First-principles data

crystal; space group; system; expt.; method; remark; result
TaNbMoP3; Amm2; neutral Ta-on-Mo antisite, 30-atom cell, from the pure elements; -; HSE06; doubtful: it includes the strain energy of another functional's geometry; formation energy -0.65 eV
Pd14MnW; No. 123; -; -; HISS; -; maximum site-projected spin moment 4.532 μB
TaVO4 (010) surface; No. 14; 4.7-Å-thick slab; -; LDA; -; "electronic density of states near the Fermi level (within about 0.2 eV) 0.461 states/eV per atom; spin polarisation of the electronic states near the Fermi level 100 %; maximum site-projected spin moment 1.700 μB"
ZnIr3 (100) surface; No. 139; 7.6-Å-thick slab; -; vdW-DF; -; electronic density of states near the Fermi level (within about 0.2 eV) 0.957 states/eV per atom
TaZr4C4 (100) surface; No. 87; 7.3-Å-thick slab; -; r2SCAN; -; specific surface energy 2.33 J/m2
MgNi; P63/mmc; neutral Ni vacancy, 36-atom cell; -; LDA; -; electronic density of states near the Fermi level (within about 0.4 eV) 0.719 states/eV per atom
Cd2SSe; I212121; -; -; r2SCAN; -; "cell length a 6.007 Å; lattice parameter b 6.008 Å; c-axis lattice parameter 23.99 Å"
Ga2Mn2Si; -; (0001) slab, ~10 Å thick, indexed on the ordered crystal's axes, outermost Ga replaced by Al; -; PBEsol; -; "average distance from each atom to its closest neighbor 2.403 Å; vertical distance between the top and bottom atoms 8.737 Å; minimum distance d_min from a substitution site to any atom in the rest of the slab 2.473 Å"
MgGa2; Fd-3m; neutral Mg vacancy, 48-atom cell, Ga-rich; -; PET-OMat-S (machine-learned potential); -; formation energy 0.53 eV
Ta2RuCoSi2; R-3m; neutral Si vacancy, 24-atom cell; -; r2SCAN+SOC; -; electronic density of states near the Fermi level (within about 0.4 eV) 0.585 states/eV per atom
Ga5Al3N7P; P3m1; -; -; r2SCAN; -; heat of formation -0.83 eV/atom
PdSrF6; No. 166; -; -; r2SCAN+rVV10; doubtful; CBM effective mass 1.50 m₀
TiTe2; P63mc; sheet, 2 layers; bulk TiTe2 (P-3m1): band gap 0 eV (metallic, no gap); HSE12s+SOC; -; computed Eg 0.00 eV
In2NiDy (001) surface; No. 63; 7.4-Å-thick slab; -; PBEsol; -; specific surface energy 1.30 J/m2
SnCdCu2S4; No. 31; zinc-for-cadmium substitution (Zn(Cd)), 1/4 substitution; -; SevenNet-l3i5 (machine-learned potential); -; substitution energy E_sub -0.28 eV
Pt3Nb; No. 11; bismuth-for-niobium substitution (Bi(Nb)) (site 2 of 2), 1/8 substitution; -; r2SCAN; -; "cell length a 4.932 Å; lattice parameter b 5.597 Å; c-axis lattice parameter 9.383 Å; average of the 12 shortest interatomic distances from the doping site 2.902 Å; relative change in mean atomic volume 1.624 %"
Al9Cu4Ni2; No. 164; cobalt-for-nickel substitution (Co(Ni)), 1/6 substitution; -; r2SCAN; -; substitution energy E_sub 0.14 eV
Sn2VSe6; No. 12; -; -; BEEF-vdW; doubtful: it includes the strain energy of another functional's geometry; heat of formation -0.36 eV/atom
Ba2SiSSe3; P21/m; P substituting for Se (site 1 of 2), 4.17% P; -; HSE06; -; "cell length a 6.952 Å; lattice parameter b 7.053 Å; c-axis lattice parameter 9.130 Å; mean shortest interatomic distance from the doping site 2.232 Å; relative change in mean atomic volume -0.525 %"
Fe2Si; P-3m1; Ru substituting for Fe (next to 8 Fe), 1 in 24; -; r2SCAN; doubtful; "electronic density of states near the Fermi level (within about 0.4 eV) 0.435 states/eV per atom; spin polarisation of the electronic states near the Fermi level 25.51 %; M_tot per cell 24.12 μB; maximum site-projected spin moment 2.818 μB"
NiNa4TeO6; No. 2; neutral nickel monovacancy (V(Ni)), 48 atoms per supercell; -; MVS; -; "computed widest DOS gap near the Fermi level EF 1.171 eV; computed energy separation between the highest filled and lowest empty states 0.178 eV"
SnSi5; No. 36; neutral silicon monovacancy (V(Si)) (site 3 of 5), supercell of 36 atoms, under tin-rich conditions; -; r2SCAN+SOC; doubtful: it includes the strain energy of another functional's geometry; formation energy 3.44 eV
Zn2MgN2 (10-11) surface; No. 164; 12.8-Å-thick slab; -; PBEsol; -; electron affinity 3.68 eV
SrTcO3; Imma; neutral H interstitial, 30-atom cell; -; PBEsol; -; electronic density of states near the Fermi level (within about 0.4 eV) 0.584 states/eV per atom
HgCoC4N4Se4; P1; -; -; r2SCAN; -; maximum site-projected spin moment 2.479 μB
Na; No. 229; -; volume 37.71 Å³/atom (5 K, diffraction); AM05; -; atomic volume 36.3 Å³ per atom
MnPtS2O8; C2/m; -; -; PBEsol; -; "D_calc 4.896 g/cm3; average distance from each atom to its closest neighbor 1.612 Å; average bond length from Pt to its 6 closest atoms 2.228 Å"
Al2Ga2Eu (100) surface; No. 139; 6.3-Å-thick slab; -; PBEsol; -; net magnetic moment μ 1.40 Bohr magnetons per atom
OsSr2H6 (110) surface; No. 225; 5.3-Å-thick slab; -; HSE06; -; computed Eg 2.79 eV
Zn5Ag2Ru; No. 12; copper-for-zinc substitution (Cu(Zn)) (next to 4 Ru and 8 Zn), 1/20 substitution; -; PBEsol; -; electronic density of states near the Fermi level (within about 0.4 eV) 0.343 states/eV per atom
ZnCa3O; No. 166; -; -; r2SCAN; -; electronic density of states near the Fermi level (within about 0.4 eV) 0.548 states/eV per atom
CaSrTe4 (100) surface; No. 125; 6.8-Å-thick slab; -; PBEsol; -; electron affinity 4.02 eV